Calculated properties

LDA predicts that B1 AgBr has a cell volume per atom of 21.6 Å³/atom. Experiment gives it a volume of 24.07 Å³/atom (diffraction). r²SCAN predicts that Ge2HfZrO6 (I4mm) (at 6 GPa) has a cell volume per atom of 13.2 Å³/atom. MEAM (force field) gives PdNi3 (C2/m) (+0.8% uniaxial strain along [001]) a cell volume per atom of 12.1 Å³/atom. MACE-MPA-0 (machine-learned potential) predicts that CoPtAl2 (P4/mmm) has a cell volume per atom of 13.2 Å³/atom. PBE+U predicts that Li2CoCrF7 (C2/m) has a cell volume per atom of 12.1 Å³/atom. PBE+U gives BiSbV2O8 (Imm2) a cell volume per atom of 12.4 Å³/atom. PET-OMAD-S (machine-learned potential) gives V10Sn3Si3 (P-62m) (-1.2% biaxial strain in the (10-10) plane) a cell volume per atom of 14.5 Å³/atom. GGA-PBEsol predicts that MnFeGe4 (I422) (-1% biaxial strain in the (100) plane) has a cell volume per atom of 13.7 Å³/atom.